With rVV10, we obtain for rhombohedral Cl3 Ti1 (No. 148) (under an applied pressure of 3 GPa) a net magnetization of 0.25 Bohr magnetons per atom.

With r2SCAN, we obtain for TiCo4Au (F-43m) (remark: doubtful) a net magnetization of 0.99 Bohr magnetons per atom.

With HSEsol, we obtain for cubic Co2 Mn1 Pb1 (No. 225) a net magnetization of 1.90 Bohr magnetons per atom.

Calculations on Co2FeSi (Fm-3m) (+2.25% biaxial strain in the (001) plane) with rSCAN yield a net magnetization of 1.50 Bohr magnetons per atom. Experiment gives unstrained Co2FeSi (L2_1 Heusler, Fm-3m) a saturation moment per atom of 1.492 μB (5 K, SQUID magnetometry).

With PBEsol, we obtain for tetragonal Ga1 O1 Sc2 Ti1 (No. 123) a net magnetization of 0.03 Bohr magnetons per atom.

Calculations on tetragonal Ba1 Fe1 Mn1 P2 (No. 119) with r2SCAN (remark: doubtful: the cells may be in different spin or electronic states, so their differences needn't come from the stated change) yield a net magnetization of 0.20 Bohr magnetons per atom.

With LDA+U, we obtain for Gd3ScO (Pm-3m) (remark: not the ground state) a net magnetization of 4.37 Bohr magnetons per atom.

With PBEsol, we obtain for tetragonal Co2 Cu5 Ni1 (No. 139) a net magnetization of 0.44 Bohr magnetons per atom.

With PBEsol+SOC, we obtain for cubic Cu1 V3 (No. 223) a net magnetization of 0.19 Bohr magnetons per atom.

With r²SCAN+SOC, we obtain for NiAs-type CrSe (P63/mmc) (remark: not the ground state) a net magnetization of 2.00 Bohr magnetons per atom.

With r2SCAN, we obtain for L12 Ni$_{3}$Pd a net magnetization of 0.69 Bohr magnetons per atom. In experiments on Ni0.75Pd0.25 (alloy, Fm-3m), the saturation moment per atom is 0.59 μB.

With PBEsol+SOC, we obtain for cubic Co3 N1 Pt1 (No. 221) a net magnetization of 0.99 Bohr magnetons per atom.